First-principles data

PBE+U run on V₂TiLiO₆ (Cm), -2.4% biaxial strain in the (100) plane, other dimensions held finished: magnetic moment per atom = 0.30 μB/atom
SevenNet-0 (machine-learned potential) run on HfNbTi2O8 (P422) (remark: doubtful: the cells may differ in a second way, such as a distortion that only some of them made, so their differences needn't come from the stated change) finished: mean atomic volume = 10.5 Å³/atom
r²SCAN run on Au₂Sr (P6/mmm), -0.5% biaxial strain in the (0001) plane finished: mean atomic volume = 25.4 Å³/atom; vs observed: unstrained Au2Sr (Imma): volume 24.15 Å³/atom (diffraction)
MACE-MPA-0 (machine-learned potential) run on Al₆GaAs₆P (R3m) finished: elastic constant C44 = 31.88 GPa
LDA run on RuWMo2 (Fm-3m) finished: density of states within about 0.2 eV of the Fermi energy = 1.341 states/eV per atom, mean Fermi velocity ⟨vF⟩ = 3.577 10⁵ m/s
PBE+D3(BJ) run on ordered GaSe₀.₂₅S₀.₇₅ (P3m1), +1.6% biaxial strain in the (0001) plane finished: out-of-plane strain normal to (0001) = -0.900 %
PBEsol run on MoHfCN (P3m1) finished: density of states within about 0.2 eV of the Fermi energy = 0.748 states/eV per atom, mean Fermi velocity ⟨vF⟩ = 3.082 10⁵ m/s
PBE run on beta-Si₃N₄ (P6₃/m), +1.5% biaxial strain in the (0001) plane finished: out-of-plane strain normal to (0001) = -0.542 %
SevenNet-0 (machine-learned potential) run on ordered Ga₁.₅Al₀.₅Se₃ (Cm) (remark: doubtful: it relaxed to a cell whose proportions differ from the given one's by over 8%) finished: lowest q = 0 optical phonon frequency ν_opt (minus sign if imaginary) = 38.21 cm⁻¹
GW (G₀W₀@PBE) run on cubic SrTiO3 (Pm-3m), started as Pm-3m finished: computed direct band gap = 3.734 eV; vs observed: smallest direct gap 3.77 eV (cubic perovskite, single crystal, 300 K, spectroscopic ellipsometry)
rSCAN run on Hf₃Si₃N₈ (R3̄m) (remark: doubtful: it includes the strain energy of another functional's geometry) finished: ΔEf = -1.27 eV per atom
LAK run on ordered In₀.₂₅Al₀.₇₅N (Cm), -3% uniaxial strain along [010] (remark: doubtful) finished: direction-averaged hole mass mh (harmonic mean) = 1.056 mₑ
r²SCAN run on TiPbO₂Se (P4/mmm) finished: mean atomic volume = 16.5 Å³/atom
GFN1-xTB (tight binding) run on ordered GaP₀.₂₅As₀.₇₅ (Amm2), -1.5% biaxial strain in the (001) plane finished: lowest q = 0 optical phonon frequency ν_opt (minus sign if imaginary) = 47.32 cm⁻¹
PBE+D3(BJ) run on Mo2SSeTe2 (P3m1), +1.5% biaxial strain in the (0001) plane finished: a = 3.392 Å, lattice parameter c = 12.93 Å, density ρ = 7.192 g cm⁻³, average nearest-neighbor distance ⟨dNN⟩ = 2.592 Å, min. Se–1NN distance = 2.562 Å, longest Se–X distance (X = first-shell neighbor) = 2.562 Å
MACE-MPA-0 (machine-learned potential) run on YNbO4 (P2/c) finished: ΔEf = -3.27 eV per atom
PBE run on ScAlO3 (R3c), +0.8% biaxial strain in the (0001) plane finished: computed direct band gap = 4.806 eV
GFN1-xTB (tight binding) run on NbMoSe₄ (P6̄m2), +1.6% biaxial strain in the (0001) plane, other dimensions held finished: density of states within about 0.2 eV of the Fermi energy = 0.830 states/eV per atom, strain energy = 4.396 meV/atom, ⟨σ∥⟩ (tension positive) = 2.133 GPa
PBEsol run on In3Al5Sb8 (Cm), +3% biaxial strain in the (010) plane finished: longest Sb–X distance (X = first-shell neighbor) = 2.865 Å, out-of-plane strain normal to (010) = -1.753 %
PET-OMAD-S (machine-learned potential) run on B2NP (R3m), -0.8% biaxial strain in the (0001) plane finished: mean atomic volume = 8.6 Å³/atom
AM05 run on ordered ZnS₀.₅Se₀.₅ (P3m1), +1% biaxial strain in the (0001) plane finished: direction-averaged hole mass mh (harmonic mean) = 0.364 mₑ
r²SCAN run on WNbO₅ (I4mm), at 2 GPa finished: mean atomic volume = 18.1 Å³/atom
r²SCAN run on Ti₂PbSrO₆ (P4/mmm) finished: mean atomic volume = 12.1 Å³/atom
GFN1-xTB (tight binding) run on rock salt TiC (Fm3̄m), +2% biaxial strain in the (111) plane finished: strain energy = 11.64 meV/atom, ⟨σ∥⟩ (tension positive) = 9.151 GPa
HSE06 run on InGaSe2, sheet, -0.75% biaxial strain in its plane finished: computed direct band gap = 2.472 eV
PBE run on Ga₃As₃H₂, nanosheet finished: electron band mass = 0.10 mₑ
vdW-DF-C09 run on ZrSnSr₂O₆ (Amm2), at 4 GPa finished: computed direct band gap = 2.749 eV
PBE run on SbCrN (P4/nmm) finished: density ρ = 6.273 g cm⁻³, average nearest-neighbor distance ⟨dNN⟩ = 2.010 Å, a = 3.375 Å, lattice parameter c = 8.728 Å, average of the 5 shortest interatomic distances from the Sb site = 2.473 Å
vdW-DF-C09 run on AuAg7InGa (Pm) finished: mean atomic volume = 17.3 Å³/atom
HSEsol run on PbCuF₆ (P1̄), +2.25% shear strain between [001] and [100] finished: computed energy gap = 1.70 eV
CHGNet 0.3.0 (machine-learned potential) run on ordered Cd₀.₅Zn₀.₅WO₄ (P2), +3% uniaxial strain along [010], other dimensions held finished: strain energy = 3.632 meV/atom, σ (uniaxial, tension positive) = 2.841 GPa
PBE run on WVO4 (Cmmm), spins alternating (001) planes finished: magnetic moment per atom = 0.00 μB/atom